{"formula": "cubic ordered Ge0.125Si0.875", "sg": "No. 215", "case": "-2.4% biaxial strain in the (001) plane", "xc": "DFT (LDA)", "remark": "without LO-TO splitting", "highest zone-center phonon frequency [cm⁻¹]": 513}
{"formula": "trigonal ordered In0.5Ga0.5P", "sg": "No. 156", "case": "+1.6% biaxial strain in the (0001) plane, other dimensions held", "xc": "DFT-PBE", "remark": "without LO-TO splitting", "highest zone-center phonon frequency [cm⁻¹]": 328, "lab value": "unstrained In0.5Ga0.5P (alloy, F-43m): highest zone-centre phonon 372 cm⁻¹ (infrared transmission)"}
{"formula": "TaVN2", "sg": "Pmm2", "case": "-3% uniaxial strain along [100], other dimensions held", "xc": "DFT-PBE", "remark": "without LO-TO splitting", "highest zone-center phonon frequency [cm⁻¹]": 643}
{"formula": "Au2PdIn", "sg": "P4/mmm", "xc": "PET-MAD-S 1.6 (machine-learned potential)", "remark": "without LO-TO splitting", "highest zone-center phonon frequency [cm⁻¹]": 155}
{"formula": "orthorhombic NbZrSi2", "sg": "No. 26", "xc": "MACE-MPA-0 (machine-learned potential)", "remark": "without LO-TO splitting", "highest zone-center phonon frequency [cm⁻¹]": 385}
{"formula": "tetragonal HfMoCN", "sg": "No. 123", "xc": "DFT-PBEsol", "remark": "without LO-TO splitting", "highest zone-center phonon frequency [cm⁻¹]": 587}
{"formula": "wurtzite InP", "case": "-0.8% uniaxial strain along [1-100]", "xc": "Vashishta (force field)", "remark": "without LO-TO splitting", "highest zone-center phonon frequency [cm⁻¹]": 359, "lab value": "unstrained InP (zinc blende (B3), F-43m): highest zone-centre phonon 306.9 cm⁻¹ (confocal micro-Raman)"}
{"formula": "tetragonal K5NCl2", "sg": "No. 123", "xc": "SevenNet-0 (machine-learned potential)", "remark": "without LO-TO splitting", "highest zone-center phonon frequency [cm⁻¹]": 164}
{"formula": "ordered Sn0.5Ge0.5Se", "case": "2D sheet, +3.2% uniaxial strain in its plane, at right angles to a shortest lattice vector", "xc": "CHGNet 0.3.0 (machine-learned potential)", "remark": "without LO-TO splitting", "highest zone-center phonon frequency [cm⁻¹]": 169}
{"formula": "orthorhombic In2Al2PBi3", "sg": "No. 25", "xc": "DFT-PBEsol", "remark": "without LO-TO splitting", "highest zone-center phonon frequency [cm⁻¹]": 375}
{"formula": "antifluorite Be2C", "case": "+3% uniaxial strain along [110]", "xc": "DFT-PBEsol", "remark": "without LO-TO splitting", "highest zone-center phonon frequency [cm⁻¹]": 714}
{"formula": "rock-salt YSe", "sg": "Fm-3m", "xc": "DFT (LDA)", "remark": "without LO-TO splitting", "highest zone-center phonon frequency [cm⁻¹]": 222}
{"formula": "orthorhombic V3NbO8", "sg": "No. 65", "xc": "MACE-MPA-0 (machine-learned potential)", "remark": "without LO-TO splitting", "highest zone-center phonon frequency [cm⁻¹]": 723}
{"formula": "tetragonal Sn3MgO4", "sg": "No. 99", "xc": "rev-vdW-DF2", "remark": "without LO-TO splitting", "highest zone-center phonon frequency [cm⁻¹]": 625}
{"formula": "CaH2O2", "case": "sheet, +1.5% biaxial strain in its plane", "xc": "DFT-PBE", "remark": "without LO-TO splitting", "highest zone-center phonon frequency [cm⁻¹]": 3787}
{"formula": "cubic SnPtCdLi", "sg": "No. 216", "xc": "DFT-PBEsol", "remark": "without LO-TO splitting", "highest zone-center phonon frequency [cm⁻¹]": 301}